Simulation summary

SrSiAs2 (I-42d) was studied in HSE06, where its theoretical bandgap equals 1.45 eV.

Within r2SCAN, Sc5YN6 (P2/m) is found to have a mass density of 4.611 g cm⁻³, a ⟨dNN⟩ of 2.251 Å, an a of 5.601 Å, a b of 3.231 Å, a unit-cell edge length c of 7.914 Å and a lattice angle β of the conventional cell of 90.02 deg.

Within r2SCAN, Ca8LiPd3 (P422) is found to have a mass density of 3.066 g cm⁻³, a ⟨dNN⟩ of 3.071 Å and an avg. NN distance at the Li site (10 neighbors) of 3.263 Å.

BaAuIn3 (I4mm) ((110) biaxial strain, ε = -2%) was studied in PBEsol+D3(BJ), where its theoretical bandgap equals 0.00 eV.

When AgAlS2 (P3m1) is measured, the volume is 18.14 Å³/atom (diffraction). silver aluminum disulfide (R3m) was studied in WC, where its atomic volume equals 18.1 Å^3/atom.

SrCa2Ga4 (Immm) ((001) biaxial strain, ε = +2.4%) was studied in PET-OMAD-S (machine-learned potential) (remark: without LO-TO splitting), where its highest optical phonon frequency at Γ equals 197 1/cm.

barium telluride (P63/mmc) (pressurized to 1.5 GPa) was studied in r2SCAN, where its theoretical direct band gap equals 2.099 eV.

BaSrCu4O4 (I-4m2) was studied in HSE06, where its theoretical bandgap equals 2.94 eV.

Within PET-MAD-S 1.6 (machine-learned potential), HfCu3SeS3 (R3m) is found to have a G_VRH of 18.69 GPa, a polycrystalline Young's modulus (Hill) of 47.20 GPa, a highest phonon frequency at q = 0 for the cell used in the calculation of 382.3 1/cm, a HfCu3S4–HfCu3Se4 mixing energy (P-43m endmembers as reference) of -6.257 meV/atom, a Poisson's ratio (Voigt–Reuss–Hill average) of 0.263 and a longitudinal wave velocity of the polycrystalline aggregate of 3.327 km/s.

Within PBEsol+DMFT, Ti2RuZn (P4/mmm) is found to have a largest lasting magnetic moment of any d shell in the paramagnetic regime of 0.080 μ_B, a largest instantaneous d-shell magnetic moment of 1.644 μ_B and a quasiparticle mass enhancement of 1.167.

Within HSE06, ZrNiSi2 (Pmma) (lattice fixed to that of ZrTiSi2) is found to have an electronic density of states near the Fermi level (within about 0.4 eV) of 0.281 states/eV per atom.

Within RPA@r2SCAN, TiRuPt (P63/mmc) is found to have a ΔHf of -0.65 eV per atom.

Within PBEsol, delafossite ScCuO2 (R-3m) (uniaxial strain ε = -2.4% along [1-100]) is found to have an ε(0) of 13.4.

BaSrInAsO6 (F-43m) was studied in MS-B86bl, where its ΔHf equals -1.94 eV per atom.

Mg2OS (Pmmn) was studied in mBEEF, where its ΔHf equals -2.24 eV per atom.

ZrMnPt (P4/nmm) was studied in PET-OMat-S (machine-learned potential) (remark: not the ground state), where its G_VRH equals 44.18 GPa, its polycrystalline Young's modulus (Hill) equals 116.6 GPa, its elastic stiffness coefficient c11 equals 140.8 GPa, its elastic stiffness coefficient c12 equals 107.8 GPa, its elastic stiffness coefficient c13 equals 77.60 GPa and its elastic stiffness coefficient c33 equals 161.2 GPa.

Within PBEsol, Cs2Be2Br5Cl (Cm) is found to have a hole effective mass (harmonic mean over directions) of 3.139 m_e, a G_VRH of 4.21 GPa, a polycrystalline Young's modulus (Hill) of 10.98 GPa, a highest phonon frequency at q = 0 for the cell used in the calculation of 566.0 1/cm, a CsBeCl3–CsBeBr3 mixing energy (C2/m endmembers as reference) of -2.639 meV/atom and a Poisson's ratio (Voigt–Reuss–Hill average) of 0.303.

AuAgCl6 (P312) (+3.38% shear strain between [0001] and [1-100]) was studied in PBEsol (remark: doubtful: the gap is so narrow that the bands may be crossed or inverted), where its theoretical direct band gap equals 0.181 eV.

Within SevenNet-0 (machine-learned potential), Zr3TeSe2 (R32) is found to have a ΔHf of -1.05 eV per atom.

Within r2SCAN, Mg2In (Immm) is found to have a bulk elastic modulus of 45 GPa.

Rb3K3TeS2Se3 (R3) was studied in HSE06, where its a equals 9.195 Å, its unit-cell edge length c equals 18.55 Å, its mass density equals 2.942 g cm⁻³, its ⟨dNN⟩ equals 2.870 Å and its average distance from Rb to its 12 nearest neighbors equals 3.985 Å.

WHfS4 (P-6m2) was studied in HSE06+D3(BJ) (remark: without LO-TO splitting), where its highest optical phonon frequency at Γ equals 433 1/cm.

Within HSE06, Pd3WSe5 (R3) is found to have a theoretical bandgap of 0.00 eV.

Within OFR2, BaPdPbSi2 (I4mm) is found to have an electronic density of states near the Fermi level (within about 0.2 eV) of 0.378 states/eV per atom.